Simulation summary

When a potassium substitutional on strontium (K(Sr)) in SrCaAg2 [P4/mmm, #123] (1 in 8) is calculated with DFT (r2SCAN), the energy of substitution is 0.80 eV.
We ran DFT (r2SCAN) on a neutral Se-on-Pb antisite (next to 5 S and 1 Se) in Pb2SSe [P4/nmm] (32-atom cell) and found that its computed HOMO-LUMO gap is 0.000 eV and its computed widest DOS gap near the Fermi level E_F is 0.216 eV. Experimentally, undoped PbS0.5Se0.5 (alloy, Fm-3m) has a band gap of 0.33 eV (300 K).
When a neutral iron-site vacancy (V(Fe)) (site 1 of 2) in MnFe6Ga [P-6m2, #187] (24-atom cell, from the pure elements) is calculated with DFT (r2SCAN) (remark: doubtful: it includes the strain energy of another functional's geometry), the ΔE_f is 0.58 eV.
When a URh2Ge2(100) slab [P4/nmm, #129] (8.3 Å film) is calculated with DFT (r2SCAN) (remark: not the ground state), the D(E) averaged from about 0.2 eV below to about 0.2 eV above E_F is 0.733 states/eV per atom, the spin polarisation near the Fermi level is 33.66 % and the maximum local spin moment is 2.271 μB.